First-principles data

| Formula | Symmetry | System | Method | Remark | Result | observed |
|---|---|---|---|---|---|---|
| Li2NaTaS4 | P-42m | +3% biaxial strain in the (001) plane | DFT-r2SCAN | - | strain normal to the (001) plane -0.313 % | - |
| AgCd2InS4 | I-42m, #121 | -1.5% biaxial strain in the (001) plane | DFT (LDA) | - | lowest optical phonon at the zone centre (negative if imaginary) 41.47 cm⁻¹ | - |
| NiRu2Y3 | P4/mmm, #123 | - | DFT-PBEsol | without LO-TO splitting | highest zone-center phonon frequency 224 cm-1 | - |
| C2GePb5 | P3m1, #156 | - | DFT (LDA) | - | density of states within about 0.2 eV of the Fermi level 0.299 states/eV per atom | - |
| Bi2OS2 | P4/nmm | -1.5% biaxial strain in the (110) plane | r2SCAN+D3(BJ) | - | volume 21.1 Å³/atom | - |
| O4Sn3Zn | Pmm2, #25 | - | TASK | - | hole mass (harmonic mean over directions) 0.592 m_e | - |
| phi-AgIn2 | I4/mcm | at 1 GPa | DFT-HSE06 | - | computed band gap 0.00 eV | AgIn2 (C16, I4/mcm) at ambient pressure: band gap = 0 eV (a metal, no gap) |
| AlGa2Zr | P4/mmm, #123 | on the lattice of ZrZnGa2 | r2SCAN+SOC | - | computed band gap 0.00 eV | - |
| O8Sn3V | Immm, #71 | - | DFT-r2SCAN | - | formation energy -2.03 eV/atom | - |
| Mo3Sn2V6Zn | Immm, #71 | - | DFT-r2SCAN | doubtful | volume 15.5 Å³/atom | - |
| Pb2ZnSnTe4 | R-3m | - | DFT-r2SCAN | - | lowest optical phonon at the zone centre (negative if imaginary) -44.40 cm⁻¹ | - |
| Ag2SnTe4Zn | I-4, #82 | - | DFT (LDA) | without LO-TO splitting | highest zone-center phonon frequency 184 cm-1 | - |
| antifluorite magnesium silicide | - | +1.2% uniaxial strain along [001] | DFT-PBEsol | without LO-TO splitting | highest zone-center phonon frequency 278 cm-1 | unstrained Mg2Si (Fm-3m): highest zone-centre phonon = 266.9 cm⁻¹ (300 K, infrared-active TO mode) |
| chalcopyrite-type zinc tin phosphide | - | +3% uniaxial strain along [110], other dimensions held | DFT-PBEsol | - | computed smallest direct gap 0.572 eV | unstrained ZnSnP2 (chalcopyrite, I-42d): band gap = 1.45 eV |
| HfMo4Se10 | P-3m1, #164 | on the lattice of HfSn4Se10 | r2SCAN+rVV10 | doubtful: two programs disagree under rVV10 | net magnetic moment 0.54 μB/atom | - |
| MoRh | P4/mmm | - | HSE12s | - | computed band gap 0.00 eV | MoRh (phase not stated): band gap = 0 eV (a metal, no gap) |